Calculated properties

* ordered ScTe$_{0.5}$S$_{0.5}$ (R3m, #160), +2% biaxial strain in the (11-20) plane: PBEsol (remark: doubtful: the average over energy may be far from the value at the Fermi level itself, and can even change the other way) electronic density of states near the Fermi level (within about 0.2 eV) 0.218 states/eV per atom
* Ti$_6$Zn$_2$As (P$\bar{6}$2m, #189): PET-OMAD-S (machine-learned potential) (remark: without LO-TO splitting) maximum zone-center phonon frequency (no LO-TO splitting) 304 cm-1
* BaSb$_2$Al$_2$O$_7$ (R32, #155), -1.2% uniaxial strain along [11-20]: PET-OMat-S (machine-learned potential) elastic strain energy 0.680 meV/atom, σ$_{uniaxial}$ (tensile > 0) -1.004 GPa
* B$_5$N$_4$Sb (I$\bar{4}$, #82): PBEsol elastic stiffness coefficient c$_{13}$ 136.7 GPa, elastic stiffness coefficient c$_{33}$ 495.0 GPa, elastic stiffness coefficient c$_{44}$ 246.2 GPa, isotropic Poisson ratio (VRH) 0.170, Vickers hardness predicted by an empirical model 31.28 GPa, speed of sound (longitudinal, polycrystalline) 10.32 km s⁻¹
* Pb$_2$NH (P$\bar{3}$m1, #164): PBEsol mean atomic volume 16.9 Å³/atom
* Ga4PAsSb2 (Pmm2): vdW-DF3-opt2 bulk modulus B$_0$ 57 GPa
* Sr2AsBr (R-3m, No. 166), under biaxial strain of +3.6% in the (0001) plane, other dimensions fixed: PBEsol (remark: doubtful) average electronic part of the relative permittivity 5.814, polarization-averaged long-wavelength refractive index 2.411
* Hf$_2$TiCN (R3m, #160): r2SCAN mean atomic volume 13.5 Å³/atom
* Cr$_2$PdNi$_3$P$_3$ (Amm2, #38): SevenNet-l3i5 (machine-learned potential) E$_{form}$ -0.54 eV per atom
* tetragonal scheelite BiVO$_4$: RS-DDH theoretical lowest direct band-gap energy E$_{dir}$ 3.443 eV
* CaAuSb (P6$_3$mc, #186): WC theoretical bandgap energy 0.00 eV
* K2Li4LaAcAs4 (C2/m), under biaxial strain of +1% in the (001) plane: r2SCAN frequency of the lowest Γ-point optical mode (negative values denote imaginary frequencies) 67.70 cm-1, average electronic part of the relative permittivity 7.692, polarization-averaged long-wavelength refractive index 2.773
* Hg3SSe2 (I-4m2): LDA frequency of the lowest Γ-point optical mode (negative values denote imaginary frequencies) 20.09 cm-1
* MgScCu$_2$Ag$_2$ (Imm2, #44): HSE06 bulk modulus B$_0$ 88 GPa
* TaWMo$_2$ (C2/m, #12): RPA@r2SCAN E$_{form}$ -0.10 eV per atom
* β-ErH2 (Fm-3m), -2% biaxial strain in the (110) plane: PBEsol mean atomic volume 11.0 Å³/atom; vs experimental value: unstrained ErH2 (Fm-3m): volume = 11.20 Å³/atom (diffraction)
* Ge3Sn3C2 (Pmm2): HSE06 (remark: without LO-TO splitting) maximum zone-center phonon frequency (no LO-TO splitting) 727 cm-1
* HfSnS$_2$Se$_2$ (Cm, #8), -4.5% uniaxial strain along [001]: r2SCAN+D3(BJ) (remark: doubtful: two programs disagree under rVV10) minimum distance from Sn to its nearest neighbors 2.608 Å
* Fe$_3$PbSn$_2$ (P6/mmm, #191): WC (remark: not the ground state) E$_{form}$ 0.16 eV per atom
* Ni$_2$AuGa (P4/mmm, #123): PBEsol E$_{form}$ -0.26 eV per atom
* Ti$_3$Pt$_4$ (I4/mmm, #139), -1.6% uniaxial strain along [100]: r2SCAN lattice constant c 19.96 Å, mass per unit volume 13.81 g/cm³, average nearest-neighbor distance ⟨d$_{NN}$⟩ 2.633 Å, minimum distance from Ti to its nearest neighbors 2.575 Å, maximum distance from Ti to its first-shell neighbors 3.382 Å, average transverse strain 0.674 %
* Cr3MoRu2 (R-3m): r2SCAN E$_{form}$ 0.28 eV per atom
* ordered NiS$_{0.5}$Te$_{0.5}$ (P$\bar{4}$m2, #115), on the lattice of Cu2STe: HSE06 theoretical bandgap energy 0.00 eV
* COSe (R3m, #160): HSE06+D3 theoretical bandgap energy 5.30 eV